{"compound": "Cd5MgSe3Te3", "space_group": "P3m1, #156", "method": "PBEsol", "remark": "doubtful: the gap is so narrow that the bands may be inverted", "CBM effective mass [m_e]": 0.06}
{"compound": "TaNbPd", "space_group": "P4/nmm", "method": "LDA", "E_f [eV/atom]": -0.27}
{"compound": "Cs3FO4S", "space_group": "P-43m, #215", "method": "PBEsol", "mean clamped-ion dielectric constant": 2.470, "long-wavelength refractive index n_∞ averaged over polarisation directions": 1.572, "double refraction (n_e − n_o)": 0.000}
{"compound": "Al2RuTi3", "space_group": "P4/mmm, #123", "method": "HSE06", "remark": "without LO-TO splitting", "ω_max(Γ) [1/cm]": 313}
{"compound": "AlCu6Mo", "space_group": "P4/mmm, #123", "method": "PBEsol", "E_f [eV/atom]": 0.09}
{"compound": "La2O3Y", "space_group": "P-3m1, #164", "system": "-1.2% biaxial strain in the (0001) plane", "method": "MACE-MPA-0 (machine-learned potential)", "remark": "without LO-TO splitting", "ω_max(Γ) [1/cm]": 347}
{"compound": "HfMnCoGe", "space_group": "F-43m", "method": "PBEsol+DMFT", "largest screened d-shell local moment in the paramagnetic phase [Bohr magnetons]": 0.250, "max. d-shell μ_inst [Bohr magnetons]": 1.810}
{"compound": "2H-MoTe2", "space_group": "P63/mmc", "system": "+1% uniaxial strain along [11-20]", "method": "HSE06", "calculated energy band gap [eV]": 1.18, "lab value": "unstrained MoTe2 (2H, P63/mmc): band gap = 0.88 eV (300 K, infrared measurement at ambient conditions)"}